{"compound": "Li₂Cs₂SSe", "space_group": "P4mm", "method": "DFT (PBEsol)", "remark": "without LO-TO splitting", "highest zone-center phonon [cm⁻¹]": 367}
{"compound": "CaMg2Ni2", "space_group": "I4/mmm", "method": "MACE-MPA-0 (machine-learned potential)", "remark": "without LO-TO splitting", "highest zone-center phonon [cm⁻¹]": 281}
{"compound": "elemental nitrogen (N)", "space_group": "C2/c", "method": "HSE06+D3(BJ)", "remark": "doubtful: it relaxed to a cell whose proportions differ from the given one's by over 8%; without LO-TO splitting", "highest zone-center phonon [cm⁻¹]": 2557, "experiment": "N2 (Pa-3): highest zone-centre phonon = 2328 cm⁻¹ (Raman)"}
{"compound": "SnGaCuTe₄", "space_group": "I4̄", "system": "with the lattice vectors of CuAlSnTe₄", "method": "MACE-MPA-0 (machine-learned potential)", "remark": "without LO-TO splitting", "highest zone-center phonon [cm⁻¹]": 182}
{"compound": "Sc2Hf2O7", "space_group": "C2/m", "method": "DFT (PBEsol)", "remark": "without LO-TO splitting", "highest zone-center phonon [cm⁻¹]": 914}
{"compound": "Sc₂CuPd", "space_group": "Fm3̄m", "method": "DFT-LDA", "remark": "without LO-TO splitting", "highest zone-center phonon [cm⁻¹]": 246}
{"compound": "Na₂SiSeO₆", "space_group": "R3", "system": "+2.25% (112̄0) biaxial strain, out-of-plane dimension fixed", "method": "r2SCAN meta-GGA", "remark": "without LO-TO splitting", "highest zone-center phonon [cm⁻¹]": 763}
{"compound": "PbMg₆O₈", "space_group": "Fm3̄m", "method": "MACE-MPA-0 (machine-learned potential)", "remark": "without LO-TO splitting", "highest zone-center phonon [cm⁻¹]": 565}
{"compound": "molybdenum diarsenide (MoAs₂)", "space_group": "C2/m", "system": "starting from the C2 structure", "method": "r2SCAN meta-GGA", "remark": "without LO-TO splitting", "highest zone-center phonon [cm⁻¹]": 303}
{"compound": "MgZnSn2O6", "space_group": "R3", "method": "MACE-MPA-0 (machine-learned potential)", "remark": "without LO-TO splitting", "highest zone-center phonon [cm⁻¹]": 596}
{"compound": "PtAl₃Mo₂W₂", "space_group": "Cmm2", "method": "PET-OMat-S (machine-learned potential)", "remark": "without LO-TO splitting", "highest zone-center phonon [cm⁻¹]": 378}
{"compound": "Cu₃Na₂KP₂", "space_group": "R3̄m", "method": "DFT (PBEsol)", "remark": "without LO-TO splitting", "highest zone-center phonon [cm⁻¹]": 390}
{"compound": "MgTi₄C₂P", "space_group": "P6̄m2", "method": "HSE06 hybrid DFT", "remark": "without LO-TO splitting", "highest zone-center phonon [cm⁻¹]": 617}
{"compound": "Tl₂ZnSiP₄", "space_group": "I4̄2m", "method": "HSE06 hybrid DFT", "remark": "without LO-TO splitting", "highest zone-center phonon [cm⁻¹]": 454}
{"compound": "stannite-type AZTS", "system": "(110) plane strained biaxially by +0.5%", "method": "PET-OMAD-S (machine-learned potential)", "remark": "without LO-TO splitting", "highest zone-center phonon [cm⁻¹]": 327}
{"compound": "Zn₃CdMg₂Te₆", "space_group": "P3m1", "method": "MACE-MPA-0+D3(BJ) (machine-learned potential)", "remark": "without LO-TO splitting", "highest zone-center phonon [cm⁻¹]": 272}